When a two-dimensional structure of CoSBr is calculated with LDA, the work function is 5.7 eV.
When hexagonal gallium phosphide is calculated with r²SCAN+D3(BJ), the volume is 20 Å³/atom. When GaP (F-43m) is measured, the volume is 20.24 Å³/atom (diffraction).
When AuNi2SbO4 (P2/m) is calculated with MACE-MPA-0 (machine-learned potential), the volume is 14 Å³/atom.
When Ga₂PtFeLa (I-4m2, No. 119) is calculated with PBE, the density is 9.132 g/cm³, the mean distance to the nearest neighbour is 2.668 Å, the lattice constant a is 4.254 Å, the lattice constant c is 10.64 Å and the mean distance from the Ga site to its 5 nearest neighbours is 2.539 Å.
We ran PBE on cubic perovskite VCaO₃ (pressurized to 12 GPa) and found that its theoretical band gap is 0.0 eV.
When TiWAl2Ru2 (Imm2) (on the lattice of TiWAl2Co2) is calculated with PBE, the mean distance to the nearest neighbour is 2.521 Å and the mean distance from the Ru site to its 12 nearest neighbours is 2.629 Å.
We ran PET-OMat-S (machine-learned potential) on Ga₂Cu₂Pt (R3m, No. 160) (remark: without LO-TO splitting) and found that its highest zone-center phonon frequency is 212 cm-1.
When ordered PbS₀.₄Se₀.₆ (C2/m, No. 12) is calculated with HSE06@PBE, the theoretical band gap is 0.6 eV.
When hcp Cu (P63/mmc) (-1% biaxial strain in the (0001) plane) is calculated with EAM (force field), the volume is 12 Å³/atom. In the lab, unstrained Cu (Fm-3m) shows a volume of 11.49 Å³/atom (180 K, diffraction).
When In2Ga5As7 (P1) (+1.2% biaxial strain in the (100) plane) is calculated with r²SCAN, the lattice constant a is 4.144 Å, the lattice constant b is 9.114 Å, the lattice constant c is 10.15 Å, the density is 5.294 g/cm³, the mean distance to the nearest neighbour is 2.486 Å and the shortest distance from As to its first shell of neighbours is 2.443 Å.
We ran HSE06@PBE on alpha-tungsten trioxide (P4/nmm, No. 129) (+1.5% strain applied along the [001] axis) and found that its theoretical band gap is 2.2 eV. Experimentally, unstrained WO3 (phase not stated) has a band gap of 2.6 eV (direct).
We ran GFN1-xTB (tight binding) on Th2S3-type Ti2O3 (Pnma) (+2% biaxial strain in the (001) plane) and found that its energy relative to the unstrained cell is 6.915 meV/atom and its mean in-plane stress, positive in tension is 5.924 GPa.
When PtCoRuSi₆ (P3m1, No. 156) (+2.25% [1-100]/[0001] shear strain) is calculated with LDA, the density of states within about 0.2 eV of the Fermi level is 0.382 states/eV per atom.
When a sheet of In6Se5S is calculated with LDA, the ionization energy is 6.0 eV.
When Rh3Pb2S2 (R-3m) (+2% biaxial strain in the (0001) plane) is calculated with MACE-MPA-0 (machine-learned potential), the energy relative to the unstrained cell is 7.350 meV/atom and the mean in-plane stress, positive in tension is 2.847 GPa.
When stishovite (silica) (P4₂/mnm, No. 136) (-3.6% strain applied along the [110] axis) is calculated with HSE06@PBE, the theoretical smallest direct gap is 7.775 eV. Experimentally, unstrained SiO2 (P42/mnm) has an optical gap of 8.75 eV (single crystal, 290 K, optical absorption threshold).
We ran CHGNet 0.3.0 (machine-learned potential) on ordered W₀.₈Mo₀.₂N (Cm, No. 8) (pressurized to 12 GPa) and found that its volume is 10 Å³/atom.
We ran BLYP on ZnV2O6 (C2/m) and found that its formation energy is -2.4 eV/atom.
We ran PBE on a two-dimensional structure of ordered In₀.₅Ga₀.₅S and found that its mean distance to the nearest neighbour is 2.402 Å, its height between the outermost atoms is 4.936 Å, its lattice constant a is 6.521 Å and its mean distance from the S site to its 3 nearest neighbours is 2.456 Å.
We ran LDA on ordered PbS₀.₂₅Se₀.₇₅ (Pmm2, No. 25) (remark: doubtful) and found that its lowest optical phonon at the zone centre (negative if imaginary) is -30.87 cm⁻¹.
When ZrSnPtSe6 (R3) (-0.8% biaxial strain in the (0001) plane) is calculated with HSE06@PBE, the theoretical smallest direct gap is 1.799 eV.
We ran PBEsol on FeCr2S4 (Fd-3m) (+2.4% uniaxial strain along [110], other dimensions held) and found that its density of states within about 0.4 eV of the Fermi level is 0.512 states/eV per atom, its spin polarisation near the Fermi level is 81.53 %, its largest spin moment on one atom is 2.761 μB, its energy relative to the unstrained cell is 4.039 meV/atom and its uniaxial stress, positive in tension is 3.245 GPa. When FeCr2S4 (Fd-3m) is measured, the ordered moment is 4.2 μB (for Fe, at 4.2 K, by neutron diffraction, on a powder).
When YMg₂CAs (P4mm, No. 99) is calculated with PET-OMAD-S (machine-learned potential), the elastic constant C44 is 58.12 GPa, the Poisson's ratio (Hill average) is 0.217, the longitudinal speed of sound in a polycrystal is 5.936 km/s, the transverse speed of sound in a polycrystal is 3.570 km/s and the elastic Debye temperature is 447.5 K.
When VNbAs2Cl2 (P2/m) (+3% biaxial strain in the (010) plane) is calculated with WC, the largest spin moment on one atom is 1.600 μB.